First-principles data

crystal, symmetry, case, expt., method, remark, result
Au3AgPd4Ti4, Imm2, -, -, PBEsol, -, ρ 11.65 g/cm³; ⟨d_NN⟩ 2.694 angstrom; unit cell dimension a 4.708 angstrom; b-axis lattice constant 9.416 angstrom; lattice parameter c 8.459 angstrom; mean distance between the titanium site and the 12 closest atoms 2.846 angstrom
SnIn2Pt4Ca, R-3m, -, -, HSEsol+SOC, -, calculated band gap E_g 0.0 eV
Sr4AuZn3, Pmm2, -, -, r²SCAN, -, unit cell dimension a 4.574 angstrom; b-axis lattice constant 4.579 angstrom; lattice parameter c 11.78 angstrom; ρ 5.006 g/cm³; ⟨d_NN⟩ 2.973 angstrom; distance from gold to the closest atom in its first coordination shell 2.688 angstrom
Cr2Ti2CN3, Cmm2, +1.5% uniaxial strain along [001], -, SCAN+rVV10, -, calculated band gap E_g 0.0 eV
Zn4PbSe5, I-4m2, -, -, r²SCAN, doubtful, reciprocal of the direction-averaged inverse hole effective mass 0.319 mₑ
Ag7PrO12, Im-3, +2.25% uniaxial strain along [110], -, PBEsol, -, average DOS within approximately ±0.4 eV of the Fermi level 0.349 states/eV per atom; total energy per atom referenced to zero strain 2.273 meV per atom; uniaxial tensile stress (negative in compression) 2.797 GPa
Bi5InSr2, I4/mmm, started as Fmmm, -, r2SCAN+SOC, -, average DOS within approximately ±0.2 eV of the Fermi level 0.588 states/eV per atom; relative energy E_rel (reference: I4/mmm structure) 0.00 meV per atom
Zn3MgS4, R3m, -, "Zn0.75Mg0.25S (alloy, P63mc): band gap = 3.95 eV (film, 300 K, optical transmission)", GW (G₀W₀@r2SCAN), -, calculated minimum direct band gap 3.705 eV
OsCsF6, R-3m, -, -, r²SCAN, -, modulus of rigidity (Hill average) 5.78 GPa; E_VRH 15.63 GPa; single-crystal elastic constant C11 36.75 GPa; single-crystal elastic constant C12 14.34 GPa; single-crystal elastic constant C13 5.56 GPa; single-crystal elastic constant C33 34.98 GPa
Pd2TeSe6, P-31m, -, -, AM05, -, formation energy per atom -0.2 eV atom⁻¹
MoTaS2Se2, -, "free-standing 2D crystal, +2% uniaxial strain along a shortest lattice vector", -, MACE-MPA-0 (machine-learned potential), -, "total energy per atom referenced to zero strain 3.034 meV per atom; in-plane uniaxial stress (+ tensile, − compressive) 1.460 N/m"
In8CuAgNi2, P422, -, -, PBEsol, without LO-TO splitting, highest Γ-point phonon frequency 200 cm^-1
Co3W, R-3m, -, Co3W (P63/mmc): volume = 11.69 Å³/atom (diffraction), PBEsol, -, average volume per atom 11 Å^3/atom
AuAg8, I4/mmm, -, -, rMS-RPBEl, doubtful: it includes the strain energy of another functional's geometry, formation energy per atom 0.0 eV atom⁻¹
Cd2BaLi2Ge2, R-3m, -2% uniaxial strain along [1-100], -, AM05, -, calculated band gap E_g 0.0 eV
Mg2BeZn2Te5, I-4m2, -, -, HSE06, -, unit cell dimension a 4.323 angstrom; lattice parameter c 31.34 angstrom; ρ 4.686 g/cm³; ⟨d_NN⟩ 2.647 angstrom; distance from beryllium to the closest atom in its first coordination shell 2.521 angstrom; distance from beryllium to the furthest atom in its first coordination sphere 2.521 angstrom